hexagonal MnCsI₃ [P6₃/mmc]; r²SCAN+U+rVV10; volume 39.7 Å3/atom [experiment: volume 40.42 Å³/atom (diffraction)]
monoclinic Ta₃O₆N [Cm]; r2SCAN meta-GGA; volume 13.8 Å3/atom
MnSiO3 [Pbcn]; r²SCAN+U; volume 11.7 Å3/atom [experiment: MnSiO3 (P-1): volume 11.60 Å³/atom (diffraction)]
orthorhombic TaCu₃Te₂S₂ [Cmm2]; r2SCAN meta-GGA; volume 23.5 Å3/atom
tetragonal MnCuSbO₆ [P4₂nm]; r²SCAN+U; volume 10.2 Å3/atom
trigonal K₁.₅Na₀.₅CrO₄; r2SCAN meta-GGA; volume 15.6 Å3/atom [experiment: volume 15.97 Å³/atom (diffraction)]
8H-ZnS [P63mc]; r2SCAN meta-GGA; volume 19.6 Å3/atom [experiment: volume 19.71 Å³/atom (8-layer polytype, diffraction)]
monoclinic BaMo₂O₁₂P₂ [P2₁/c]; r2SCAN meta-GGA; volume 13.5 Å3/atom [experiment: volume 13.28 Å³/atom (diffraction)]
monoclinic K₂Mn₃V₂O₁₀H₂ [C2/m]; r²SCAN+U; volume 12.7 Å3/atom [experiment: volume 12.83 Å³/atom (293 K, diffraction)]
monoclinic I₂O₅ [P2₁/c]; r2SCAN meta-GGA; volume 15.7 Å3/atom
rhombohedral CrAl₃Mg₂S₈ [R3̄m]; r2SCAN meta-GGA; volume 18.8 Å3/atom
cubic V₄SiTe₄S₄ [F4̄3m]; r2SCAN meta-GGA; volume 23.6 Å3/atom
Cd2V2O7 [C2/m]; r2SCAN meta-GGA; volume 14.1 Å3/atom [experiment: Cd2V2O7 (P-1): volume 12.79 Å³/atom (296 K, diffraction)]
orthorhombic TeO₃ [Pnna]; r2SCAN meta-GGA; volume 12.9 Å3/atom [experiment: TeO3 (R-3c): volume 11.27 Å³/atom (diffraction)]
monoclinic Y₂O₄ [C2/m]; r2SCAN meta-GGA; volume 12.9 Å3/atom [experiment: Y2O4 (P21/c): volume 17.16 Å³/atom (diffraction)]
rhombohedral Al₃O₃N [R3̄m]; r2SCAN meta-GGA; volume 9.1 Å3/atom